Simulation summary

Within AM05, Fe2CoNi [P4/mmm] is found to have a density of states within about 0.2 eV of the Fermi level of 1.230 states/eV per atom, a spin polarisation near the Fermi level of -73.59 % and a largest spin moment on one atom of 2.732 μB.
Within DFT (LDA), Co₄Ni₃Cu₅ [Pmm2, #25] is found to have a magnetic moment of 0.66 μB/atom.
Within DFT-PBE, BiTaNbGe2Sb [Imm2] (remark: doubtful: it includes the strain energy of another functional's geometry) is found to have an energy of mixing from BiNb2Ge2Sb and BiTa2Ge2Sb in the P4mm structure of -1.521 meV/atom.
When PbSe (Fm-3m) is measured, the band gap is 0.27 eV (halite). rock-salt PbSe [Fm-3m] was studied in DFT-PBEsol, where its computed gap between filled and empty levels equals 0.173 eV and its computed widest gap near the Fermi level equals 0.295 eV.
A neutral selenium vacancy (next to 3 V) in VTaSe₄ [P6̄m2, #187] (cell size N_atoms = 24) was studied in PBE+D3(BJ), where its density of states within about 0.4 eV of the Fermi level equals 0.617 states/eV per atom, its net spin moment of the cell equals 0.007 μB and its largest spin moment on one atom equals 0.001 μB.
When AgInSe2 (I-42d) is measured, the volume is 27.00 Å³/atom (diffraction). CuAu-ordered AgInSe2 [P-4m2] was studied in MACE-MPA-0 (machine-learned potential), where its volume equals 29.1 Å³/atom.
Within PET-OMat-S (machine-learned potential), the (010) surface of Si3GeC2 [Cc] (15.1 Å film) is found to have a surface energy of 1.32 J/m2.
Carbon-site boron in Si₉C [R3m, #160] (on 1 of 4 sublattice sites) was studied in PET-MAD-S 1.6 (machine-learned potential), where its substitution energy equals -1.08 eV.